Calculated properties

- Fe₄CoPtNi₄ in No. 6: PBE volume per atom 12 Å³ per atom
- Y₁₀Ge₃Si₃ in No. 189, uniaxial strain ε = -1.5% along [0001]: PBEsol (remark: doubtful: the average over energy may be far from the value at the Fermi level itself, and can even change the other way) DOS near E_F (about ±0.4 eV) 0.672 states/eV per atom
- CoV₂O₅ in No. 9: r2SCAN magnetic moment 0.6 μ_B/atom
- α-tin(II) selenide, biaxial ε_∥ = +2.4%, (100) plane: LDA volume per atom 27 Å³ per atom [experiment: unstrained SnSe (Fm-3m): volume = 27.27 Å³/atom (diffraction)]
- β-trigermanium tetranitride, biaxial ε_∥ = +1%, (0001) plane: r2SCAN+D3(BJ) electron effective mass m* 0.22 m_e
- Na7LiB4O10 in P1: PBE electron effective mass m* 0.54 m_e
- Ti₂Hf₃Nb₂C₇ in No. 44, biaxial ε_∥ = -0.75%, (001) plane: PBEsol longest C bond length in the first coordination shell 2.291 Å, perpendicular strain ε_⊥ along the (001) normal 0.416 %
- beta-tridymite silicon(IV) oxide in No. 194, biaxial ε_∥ = +1.2%, (0001) plane: PBEsol (remark: doubtful) directional harmonic mean hole mass ⟨1/m_h*⟩⁻¹ 1.492 m_e